ordered Hg0.5Zn0.5Se0.25Te0.75 (space group Pm), biaxial ε∥ = +1%, (001) plane by DFT (PBE) → volume 31.7 Å³/atom
Te (space group Pm-3m) by DFT (PBEsol) → volume 31.3 Å³/atom; vs experimental value: Te (P3121): volume = 33.94 Å³/atom (diffraction)
ZrWTe8 (space group P422), +3.6% biaxial strain in the (001) plane by PET-MAD-S 1.6 (machine-learned potential) → volume 33.1 Å³/atom
HfVO4 (hafnium vanadium oxide) (space group P2_1/c) by DFT (PBEsol) (remark: doubtful: the average over energy may be far from the value at the Fermi level itself, and can even change the other way) → average DOS within approximately ±0.4 eV of the Fermi level 0.420 states/eV per atom
W3MoS4Se4 (space group Pm) by DFT-LDA → computed band gap 0.65 eV
Al4P3As (space group P-4m2) by DFT (PBE) → harmonic average of the effective mass of holes over crystal directions 0.334 m0, polycrystalline shear modulus in the Voigt-Reuss-Hill approximation 45.23 GPa, polycrystalline Young's modulus (Hill) 113.9 GPa, elastic stiffness coefficient c11 147.9 GPa, elastic stiffness coefficient c12 30.64 GPa
intermetallic MnCoNi6 (space group P4/mmm), under biaxial strain of +1.6% in the (001) plane, other dimensions fixed by MEAM (force field) → energy relative to the unstrained structure 6.881 meV/atom, average in-plane stress (tensile positive) 5.941 GPa
Co3PdSi4 (cobalt palladium silicide) (space group R3) by DFT (PBEsol) → computed band gap 0.00 eV
As2BiCd3P (space group P-6m2) by PBE+D3 (remark: doubtful: it includes the strain energy of another functional's geometry) → E_f 0.10 eV per atom
O8Si3Zr (space group P3), P = 1.5 GPa by DFT (r2SCAN) → volume 17.4 Å³/atom
NaAuTe (sodium gold telluride) (space group P6_3/mmc) by TPSS → computed band gap 0.00 eV
LiLaSn2O6 (space group P4/mmm) by DFT (PBEsol) → E_f -2.17 eV per atom
LaYO3 (lanthanum yttrium oxide) (space group P-3m1), biaxial ε∥ = +1.5%, (0001) plane by DFT (PBEsol) → a-axis lattice constant 3.833 angstrom, c-axis lattice parameter 11.61 angstrom, mass density 6.201 g/cm^3, mean nearest-neighbour (NN) spacing 2.336 angstrom, min. O–1NN distance 2.219 angstrom, maximum first-shell O–neighbour separation r_max 3.104 angstrom
Bi2RuFeO6 (bismuth ruthenium iron oxide) (space group R3), biaxial ε∥ = -1%, (0001) plane by PET-OMat-S (machine-learned potential) → energy relative to the unstrained structure 1.801 meV/atom, average in-plane stress (tensile positive) -2.154 GPa
C2N3Ti5 (space group R-3m), biaxial ε∥ = -1%, (0001) plane by GFN1-xTB (tight binding) → volume 9.4 Å³/atom
HgBe4Te5 (space group I-4) by DFT (r2SCAN) → volume 24.8 Å³/atom